Crystal & Space group & System & lab value & Method & Remark & Computed electronic band gap [eV] \\
\hline
trigonal ordered Mg$_{0.5}$Zn$_{0.5}$O & No. 156 & +3% equibiaxial strain in (0001), other strain components zero & Mg0.5Zn0.5O (alloy): band gap 4.5 eV (film, metastable solid solution) & PBEsol & - & 1.46 \\
rhombohedral NaHP$_{2}$O$_{6}$ & No. 155 & - & - & PBEsol+D3(BJ) & - & 1.68 \\
orthorhombic Ti$_{3}$MoSi$_{3}$Ge & No. 25 & +2.4% equibiaxial strain in (100), other strain components zero & - & WC & - & 0.00 \\
orthorhombic ZrSi$_{3}$O$_{8}$ & No. 42 & - & - & PBE0@PBE & - & 7.28 \\
tetragonal TiTaNb$_{2}$N$_{4}$ & No. 123 & - & - & optB86b-vdW & - & 0.00 \\
hexagonal WHfS$_{2}$Te$_{2}$ & No. 187 & - & - & HSE06 & - & 0.00 \\
hexagonal diamond elemental silicon & - & - & band gap 1.2 eV (4-layer polytype, optical transmission) & HSE03 & - & 0.88 \\
tetragonal MgLaYO$_{4}$ & No. 107 & - & - & B3LYP & - & 4.63 \\
Mn5PtNi4 & P4/mmm & - & - & PBEsol & - & 0.00 \\
trigonal LuF$_{3}$ (lutetium(III) fluoride) & No. 165 & - & - & PBE & - & 8.24 \\
orthorhombic MgHg$_{3}$ZnTe$_{5}$ & No. 44 & - & - & PBEsol & doubtful: the gap is so narrow that the bands may be crossed or inverted & 0.06 \\
PbSi5C6 & P31m & - & - & RPBE & - & 2.03 \\
ordered AlTe$_{0.25}$Se$_{0.25}$S$_{0.5}$ & P3m1 & +1.5% biaxial strain in the (0001) plane & - & PBE+D3 & - & 0.87 \\
ZrPCl & P-4m2 & at 1 GPa & - & HSE06 & - & 1.27 \\
cubic FeMg$_{2}$TaO$_{6}$ & No. 225 & - & - & PBEsol & - & 0.00 \\
trigonal ordered SnSe$_{0.5}$Te$_{1.5}$ & No. 156 & - & - & HSE03 & - & 0.00 \\
Al3As2Sb & Imm2 & +2% uniaxial strain along [010] & - & HSE06@PBE & - & 1.54 \\
CsCdBr3 & P63/mmc & +1.8% shear strain between [11-20] and [1-100] & unstrained CsCdBr3 (P63/mmc): optical gap 4.1 eV (experimental value quoted from earlier work) & PBEsol & - & 2.79 \\
tetragonal ZrS$_{2}$ (zirconium disulphide) & No. 137 & - & ZrS2 (P-3m1): band gap 1.82 eV & LDA & - & 0.66 \\
trigonal NbMoN$_{2}$ & No. 164 & (11-20) biaxial strain, ε = +2% & - & LDA & - & 0.00 \\
trigonal ordered Ga$_{0.5}$Al$_{0.5}$N & No. 156 & -0.75% uniaxial deformation along [11-20] & - & LAK & - & 3.96 \\
ZnSnO3 & R32 & -2.4% biaxial strain in the (0001) plane & ZnSnO3 (phase not stated): band gap 3.5 eV (1e+20 carriers per cm³) & HSE06@PBE & - & 2.86 \\
NbRuN2 & P-6 & at 6 GPa & - & rSCAN & - & 0.00 \\
C14 Laves phase TiFe$_{2}$ & No. 194 & +3% strain along [11-20], no Poisson relaxation & - & PBEsol & - & 0.00 \\